LaScTa2O8 (Cm), -1% uniaxial strain along [100] / BLYP (remark: doubtful) / mean electron effective mass: 1.53 electron masses
ordered Sn0.5Ge0.5O2 (C2/m, monoclinic) / PBEsol / density: 3.458 g/cm³ / mean distance to the nearest neighbour: 1.788 Å / lattice constant a: 12.40 Å / lattice constant b: 6.000 Å / lattice constant c: 8.219 Å / β of the conventional cell: 126.7 °
HfSSe (P3m1, trigonal) / LDA / lowest optical phonon at the zone centre (negative if imaginary): 110.5 cm⁻¹
Mn2PBr (P3m1, trigonal) / rev-vdW-DF2 / mean Fermi velocity: 1.750 10⁵ m/s / largest spin moment on one atom: 3.477 μB
MoNbSe4 (P-6m2, hexagonal) / PBE+D3(BJ) / density: 6.853 g/cm³ / mean distance to the nearest neighbour: 2.561 Å / lattice constant a: 3.349 Å / lattice constant c: 12.59 Å / mean distance from the Nb site to its 6 nearest neighbours: 2.580 Å
Pt3Cu (Pmmm, orthorhombic), at 7.5 GPa / MEAM (force field) (remark: without LO-TO splitting) / highest zone-center phonon frequency: 203 cm⁻¹
ordered GeS0.5Se0.5 (Pmn2_1, orthorhombic), -0.5% biaxial strain in the (010) plane / PBE0@PBE / theoretical band gap: 1.85 eV [measured: unstrained GeS0.5Se0.5 (alloy, Pnma): band gap = 1.38 eV (polarised absorption and photoreflectance)]
Pt3TeS2Se3, two-dimensional structure, -2% biaxial strain in its plane / PBEsol / energy relative to the unstrained cell: 9.810 meV/atom / mean in-plane stress, positive in tension: -2.025 N/m